Calculated properties

- 6H-perovskite Ba$_3$MgO$_9$Sb$_2$: r2SCANh (remark: of the electrons alone, at long wavelengths) refractive index 1.89, birefringence magnitude 0.0271
- antimony telluroiodide (C2/m): vdW-DF-cx calculated minimum direct band gap 0.98 eV
- pyrophanite (MnTiO3) (R-3): MS2 formation energy from the elements -2.6 eV per atom; vs measured: formation enthalpy = -1355.6 kJ/mol (298 K)
- C40 tantalum disilicide (P6$_4$22): MACE-MPA-0 (a learned potential that was trained on PBE), at its own relaxed structure and not DFT's mean atomic volume 14 Å3/atom; vs measured: volume = 14.47 Å³/atom (diffraction)